Simulation summary

1. rhombohedral LiTaF6 [R-3, no. 148]: HSE06@PBE theoretical band gap 8.9 eV
2. zinc blende GaP: HSE06@PBE theoretical band gap 2.3 eV [experimental value: band gap = 2.3 eV (zinc-blende, indirect)]
3. CdGa2Se4 [I-4], on the lattice of CdGa2S4: HSE06@PBE theoretical band gap 2.4 eV [experimental value: unstrained CdGa2Se4 (I-4): band gap = 2.43 eV (single crystal, photoelectric measurements)]
4. cubic CuNi2Si [Fm-3m, no. 225], lattice fixed to that of LiNi2Si: DFT (r2SCAN) theoretical band gap 0.0 eV
5. coloradoite (HgTe), under an applied pressure of 4 GPa: PBE+D3(BJ) theoretical band gap 0.0 eV [experimental value: HgTe (zincblende, F-43m) at ambient pressure: band gap = 0.0 eV (298 K, zero-gap, direct)]
6. rhombohedral YOF [R-3m, no. 166]: DFT (r2SCAN) theoretical band gap 5.5 eV [experimental value: band gap = 7.2 eV (powder)]
7. zinc blende CdTe [F-43m, no. 216], under an applied pressure of 2 GPa: PBEsol0 theoretical band gap 2.2 eV [experimental value: CdTe (F-43m) at ambient pressure: band gap = 1.5 eV (bulk)]
8. BeZnSTe [R3m]: DFT (PBEsol) theoretical band gap 0.8 eV
9. zinc blende AlAs [F-43m, no. 216]: GW (G0W0 from PBE) theoretical band gap 2.1 eV [experimental value: band gap = 2.16 eV]
10. rhombohedral Sr2NI [R-3m, no. 166]: HSE06@PBE theoretical band gap 3.0 eV
11. GeSiC2 [R3m], +2% biaxial strain in the (0001) plane: PBE0@PBE theoretical band gap 1.9 eV
12. tetragonal MgHgS2 [P-4m2, no. 115]: PBE0 theoretical band gap 2.9 eV
13. cubic GaAs: hybrid DFT (HSE06) theoretical band gap 1.4 eV [experimental value: band gap = 1.42 eV (zincblende, 300 K, spectroscopic ellipsometry)]
14. tetragonal InAl2P2As [I-4m2, no. 119], -1.5% (001) biaxial strain: PBEsol+D3 theoretical band gap 1.3 eV
15. Zn2TeSe [P-4m2]: PBEsol+D3(BJ) theoretical band gap 1.2 eV [experimental value: ZnSe0.5Te0.5 (alloy, F-43m): band gap = 2.12 eV]
16. CuAu-I GaAlAs2: hybrid DFT (HSE06) theoretical band gap 1.8 eV